First-principles data

orthorhombic Ca₄Au₄Sb₃As (space group #44) by DFT (PBEsol) => lowest optical phonon at the zone centre (negative if imaginary) -53.32 cm⁻¹
tetragonal calcium tungstate (CaWO₄) (space group #88), +2% uniaxial strain along [001] by r2SCAN meta-GGA (remark: without LO-TO splitting) => top optical phonon 925 cm-1; vs measured: unstrained CaWO4 (I41/a): highest zone-centre phonon 911 cm⁻¹ (room-temperature Raman scattering)